r2SCAN+U+rVV10 run on CsMo2Br7 (space group I41/amd) finished: shear modulus = 11 GPa, Young's modulus = 28 GPa
DFT (r2SCAN) run on Ca2Mg3ZnP4 (space group P-3m1), (0001) slab finished: surface energy = 0.72 J/m2
DFT (r2SCAN) run on In2C (space group I4/mmm) finished: formation energy = 0.25 eV/atom
DFT-PBEsol run on Nb4Si (space group P4/nbm) finished: volume = 16.8 Å³/atom
r2SCAN+rVV10 run on Bi2Cu2Se5 (space group P-3m1) finished: density = 6.82 g/cm³, energy above competing phases = 62 meV/atom, cohesive energy = 3.25 eV/atom, states at Fermi level = 0.50 per eV per atom
DFT (r2SCAN) run on VCr3Ni3 (space group P21/m) finished: formation energy = -0.05 eV/atom
r2SCAN+D4 run on S6O18 (space group P-1) finished: formation energy = -1.14 eV/atom [experimental value: SO3 (monoclinic α): formation enthalpy = -455 kJ/mol (298 K)]
r2SCAN+U run on Ba2CoO4 (space group P21/c) finished: theoretical least direct gap = 1.81 eV
DFT (r2SCAN) run on Ti4Mn2InAl (space group P-4m2) finished: volume = 16.5 Å³/atom
r2SCAN+U run on Fe2F5 (space group C2/c) finished: magnetic moment = 0.00 μB/atom
DFT (r2SCAN) run on Zn2In2NbN5 (space group C2) finished: theoretical least direct gap = 1.68 eV
r2SCAN+rVV10 run on IrWO5 (space group Pnna) (remark: the magnetic order is undecided) finished: largest atomic moment = 0.42 μB, magnetisation = 0.15 T, size of the spin polarisation at Fermi level = 70 %, lead of parallel spins over the best other order = 0.0 meV per magnetic atom
DFT-PBEsol run on Mo2CrSi2 (space group P4/mbm) finished: shear modulus = 108 GPa, Young's modulus = 276 GPa
DFT (r2SCAN) run on Ti2Co2In (space group P4/mbm) finished: volume = 14.7 Å³/atom
r2SCAN+U run on Fe2Mo2O9 (space group Cmc21) finished: shear modulus = 29 GPa, Young's modulus = 66 GPa
PBEsol+DMFT at 600 K, paramagnetic run on Ti4SiN3 (space group P63/mmc) finished: mass enhancement by DMFT = 1.20, electronic heat capacity coefficient γ by DMFT, per formula unit = 10.4 mJ/(mol K²), largest instantaneous local moment along one axis by DMFT = 1.54 μB, paramagnet's largest lasting local moment along one axis by DMFT = 0.10 μB, paramagnet's gap by DMFT = 0.0 eV
r2SCAN+U run on Na2CoO3 (space group Cmc21) finished: volume = 14.0 Å³/atom
DFT (r2SCAN) run on alpha-aluminium arsenate finished: volume = 13.8 Å³/atom [experimental value: volume = 13.61 Å³/atom (173 K, diffraction)]
DFT (r2SCAN) run on Nb2Mn2Fe2Si5 (space group Ibam) finished: formation energy = -0.46 eV/atom
r2SCAN+rVV10 run on Ag3ScZrTe5 (space group Cm) finished: volume = 28.0 Å³/atom
DFT (r2SCAN) run on L21 Ru2FeSi finished: largest atomic moment = 3.21 μB, magnetisation = 0.94 T, size of the spin polarisation at Fermi level = 80 %, lead of parallel spins over the best other order = 107 meV per magnetic atom [experimental value: ordered moment = 3.7 μB (Heusler, L21/B2, for Fe, 4.2 K)]
optB86b-vdW run on carbon dioxide (space group C2) finished: formation energy = -1.03 eV/atom
DFT (r2SCAN) run on V2GaSn (space group F-43m) finished: formation energy = 0.27 eV/atom
DFT (r2SCAN) run on YNb3O6 (space group P-62m) finished: magnetic moment = 0.00 μB/atom
an optimally tuned hybrid (PBE-based) run on BaY2Te4 (space group Pnma) finished: tuned share of exact exchange at short range = 39.3 %, spread of the Wannier function that it's tuned on = 3.54 Å²
DFT (r2SCAN) run on Nb2InSn (space group Imm2) finished: formation energy = -0.07 eV/atom
DFT (r2SCAN) run on Au2HfO5 (space group Fdd2) finished: density = 10.09 g/cm³, energy above competing phases = 72 meV/atom, cohesive energy = 4.87 eV/atom
DFT (r2SCAN) run on MgMn2N2 (space group C2/m), (11-2) surface finished: work function = 3.69 eV
r2SCAN+rVV10 run on NiTeSe5 (space group P21) finished: density = 5.56 g/cm³, energy above competing phases = 50 meV/atom, cohesive energy = 3.09 eV/atom, states at Fermi level = 0.14 per eV per atom
DFT (r2SCAN) run on K2AgMg4Ga4NOF24 (space group Pm) finished: shear modulus = 34 GPa, Young's modulus = 82 GPa
r2SCAN+rVV10 run on Fe4SnSe3S2 (space group C2/c) finished: formation energy = -0.37 eV/atom
DFT (r2SCAN) run on SrYO2 (space group P-1) finished: formation energy = -3.10 eV/atom